FeAl [Pm-3m]
functional: HSE
calculated VBM–CBM gap: 0.0 eV
experiment: band gap = 0 eV (metallic, no gap)

Mo2GaC MAX phase, uniaxial strain ε = -1.6% along [0001]
functional: rSCAN
calculated VBM–CBM gap: 0.0 eV
experiment: unstrained Mo2GaC (MAX phase, P63/mmc): band gap = 0 eV (a metal, no gap)

K2TiBr4I2 [#12], at 1.5 gigapascals
functional: DD-r2SCANH
calculated VBM–CBM gap: 2.8 eV

TiPtS2Se2 [#164], ε_biax = -2.25% in the (11-20) plane
functional: LDA (VWN)
calculated VBM–CBM gap: 0.0 eV

C10H8N2 [#14], at 1.5 gigapascals
functional: rVV10
calculated VBM–CBM gap: 2.9 eV

orthorhombic perovskite CaVO3
functional: r2SCAN+rVV10
calculated VBM–CBM gap: 0.0 eV

TaS2 [R-3m], +3.6% uniaxial strain along [11-20]
functional: SCAN+rVV10
calculated VBM–CBM gap: 0.0 eV

MnN [#139], under biaxial strain of +2% in the (100) plane, other dimensions fixed
functional: HSE
calculated VBM–CBM gap: 0.0 eV

BaVMnP2 [#119], ε_biax = -1.5% in the (001) plane
functional: HSE
remark: doubtful
calculated VBM–CBM gap: 0.0 eV

MgAg2SiTe4 [I-42m]
functional: HSE
calculated VBM–CBM gap: 1.4 eV

Cu4AlInS6 [#8]
functional: rev-vdW-DF2
calculated VBM–CBM gap: 0.0 eV

Sc5Pt4Sn [P4/mmm]
functional: HSE12s
calculated VBM–CBM gap: 0.0 eV

GaAlPSb [Pmc21]
functional: HSE
calculated VBM–CBM gap: 0.9 eV

KFeSe2 [#15], under biaxial strain of +1.5% in the (001) plane, other dimensions fixed
functional: GGA-PBEsol
calculated VBM–CBM gap: 0.3 eV

TiNb3W3Al [#146], uniaxial strain ε = +1.5% along [11-20]
functional: HSE
calculated VBM–CBM gap: 0.0 eV

AgAlO2 [#33]
functional: M08-SO
calculated VBM–CBM gap: 5.1 eV
experiment: band gap = 2.83 eV

Hf4Zr4CN [C2/m]
functional: WC
calculated VBM–CBM gap: 0.0 eV

C6H16CoN10O8 [P-1], +3.6% biaxial strain in the (001) plane, other dimensions held
functional: PBEsol+DMFT
calculated VBM–CBM gap: 3.5 eV

beta-CuCNS [#160], ε_biax = -1% in the (10-10) plane
functional: GGA-PBEsol
calculated VBM–CBM gap: 2.1 eV
experiment: unstrained CuCNS (beta, hexagonal (rhombohedral), R3m): band gap = 3.6 eV (powder, UV-visible absorption)

HfMnCoSn [#216]
functional: WC
calculated VBM–CBM gap: 0.0 eV

Ca2LuAu7P3 [#119]
functional: HSE
calculated VBM–CBM gap: 0.0 eV

Cd3Hg4S3Se4 [R3m], on the lattice of Cd3Pb4S3Se4
functional: optPBE-vdW
remark: doubtful: a control may not isolate what it is meant to, or may not be quite as described
calculated VBM–CBM gap: 0.0 eV

KLiNb2O6 [Amm2]
functional: HSE
calculated VBM–CBM gap: 3.8 eV

CrCo5 [#123]
functional: PBEsol+DMFT
calculated VBM–CBM gap: 0.0 eV

wurtz-stannite MgCu2SiS4, ε_biax = -0.5% in the (001) plane
functional: HSE
calculated VBM–CBM gap: 3.1 eV
experiment: unstrained MgCu2SiS4 (Pmn21): optical gap = 3.2 eV (at an unstated temperature, by diffuse reflectance)

AmOCl [#129], uniaxial strain ε = +1.5% along [110]
functional: r²SCAN
remark: doubtful
calculated VBM–CBM gap: 0.0 eV

C10H10Br2N2Pd [C2/m], -1% biaxial strain in the (100) plane
functional: HSE
calculated VBM–CBM gap: 3.5 eV

C14H12N2Se4 [#2], at 2 gigapascals
functional: TASK
calculated VBM–CBM gap: 0.7 eV

Ti3FePdNi3 [P4mm]
functional: PBEsol+DMFT
calculated VBM–CBM gap: 0.0 eV

PdPtZnTe6 [P312], on the lattice of PdPtNiTe6
functional: HSE
calculated VBM–CBM gap: 0.0 eV

Mo4S6TeSe [#1]
functional: B3PW91
calculated VBM–CBM gap: 1.7 eV

Mn4FePtNi4 [#99], ε_biax = -0.8% in the (001) plane
functional: optB88-vdW
calculated VBM–CBM gap: 0.0 eV